Simulation summary

DFT-PBEsol gives HfZr2TiC2N2 (Cmmm) a mean atomic volume of 12 Å³ per atom. DFT-r2SCAN predicts that Ce2Pt6Ga (C2/m) has a mean atomic volume of 19 Å³ per atom. DFT-HSE06 gives LiCuZnTe2 (P-4m2) (spin polarization neglected) a mean atomic volume of 24 Å³ per atom. DFT-r2SCAN gives W2O3(BO3)2 (R-3c) a mean atomic volume of 12 Å³ per atom. DFT-r2SCAN predicts that DyVO4 (I41/a) has a mean atomic volume of 12 Å³ per atom. When DyVO4 (I41/amd) is measured, the volume is 13.42 Å³/atom (diffraction). DFT-HSE06 predicts that Cs2Sn2O3 (R-3m) has a mean atomic volume of 27 Å³ per atom. Experiment gives Cs2Sn2O3 (Pnma) a volume of 26.63 Å³/atom (diffraction). DFT-r2SCAN predicts that SrZnO2 (strontium zincate) (P3121) has a mean atomic volume of 15 Å³ per atom. In the lab, SrZnO2 (Pnma) shows a volume of 13.90 Å³/atom (diffraction). DFT-r2SCAN predicts that ZrGaAlGe (I-4m2) has a mean atomic volume of 17 Å³ per atom. r²SCAN+rVV10 predicts that KNaSi10O21 (P2/c) has a mean atomic volume of 14 Å³ per atom. r²SCAN+rVV10 predicts that Na2Li2Ru7Ga2Al6 (P4/nmm) (no spin) has a mean atomic volume of 17 Å³ per atom. r²SCAN+rVV10 gives Cs4Ta2Ni3Zn2As7 (Pm) a mean atomic volume of 26 Å³ per atom. DFT-r2SCAN gives Y4Te5 (I4/m) a mean atomic volume of 32 Å³ per atom. DFT-r2SCAN predicts that Hf3Ge2B4 (P-3m1) has a mean atomic volume of 13 Å³ per atom. r²SCANh predicts that HgGaO2 (C2/m) has a mean atomic volume of 15 Å³ per atom. DFT-r2SCAN gives PrPaO4 (C2/m) a mean atomic volume of 14 Å³ per atom. DFT-r2SCAN gives Ti3PdSb7 (Pnma) a mean atomic volume of 22 Å³ per atom.